PW91 gives a two-dimensional crystal of GeBi2Te4 (uniaxial ε = +2% along the shortest lattice translation) an electron effective mass of 0.13 m_e.
revPBE+D3(BJ) gives gallium nitride an elastic constant C33 of 372.6 GPa, an elastic constant C44 of 88.77 GPa, a Poisson's ratio (Hill average) of 0.260, a Vickers hardness (empirical estimate) of 15.68 GPa, a longitudinal speed of sound in a polycrystal of 7.293 km/s and a transverse speed of sound in a polycrystal of 4.156 km/s. Measurements on GaN (P63mc) find a C33 of 398 GPa (wurtzite, single crystal, bulk), a C44 of 105 GPa (298 K), a Poisson's ratio of 0.23 (biaxial strain, survey of literature data, x-ray lattice strain), a Knoop hardness of 10.8 GPa (wurtzite, 300 K), a longitudinal speed of sound of 7.799 km/s (single crystal, average of measured single-crystal elastic constants) and a transverse speed of sound of 4.444 km/s (single crystal, average of measured single-crystal elastic constants).
GGA-PBE predicts that CaMn9Si2 in I41/amd has a lattice constant a of 9.794 Å and a lattice constant c of 6.332 Å.
GGA-PBE predicts that Na3VAs2Cl2 in Fmm2 (at 2 GPa) has a density of 3.055 g/cm³, a mean distance to the nearest neighbour of 2.450 Å, a shortest distance from V to its first shell of neighbours of 2.264 Å, a longest distance from V to its first shell of neighbours of 2.280 Å and a change in volume of -21.81 %.
TPSS gives ordered Sn0.5Ge0.5Te in Cm, monoclinic ((001)-plane biaxial strain: +1.5%) a calculated smallest direct gap of 0.292 eV.
GGA-PBEsol gives W2Ta3 in Fmmm, orthorhombic ([100] axis strained uniaxially by -3%) a volume of 16.6 Å³/atom.
r²SCAN gives cubic zinc sulphide a density of 4.162 g/cm³, a mean distance to the nearest neighbour of 2.329 Å, a lattice constant a of 5.378 Å and a mean distance from the Zn site to its 4 nearest neighbours of 2.329 Å. Experimentally, it has a density of 4080 kg/m³ (polycrystal, standard CVD) and a = 5.409 Å (β, 300 K).
revPBE predicts that ordered In0.5Sc0.5N in C2/m, monoclinic has a volume of 12.5 Å³/atom.
SevenNet-0 (machine-learned potential) predicts that BaSrNF in R3m has a volume of 21.6 Å³/atom.
MEAM (force field) predicts that Fe2CoNi2 in R-3m, rhombohedral (remark: without LO-TO splitting) has a highest zone-center phonon of 278 cm-1.
LDA predicts that CuPS2 in Pnma (remark: doubtful: the gap is so narrow that the bands may be inverted) has a hole mass (harmonic mean over directions) of 0.984 m_e.
optB88-vdW predicts that CsLiO in P63/mmc has a hole mass (harmonic mean over directions) of 0.832 m_e, a shear modulus (Hill average) of 23.61 GPa, a Young's modulus (Hill average) of 59.84 GPa, an elastic constant C11 of 81.73 GPa and an elastic constant C12 of 31.48 GPa.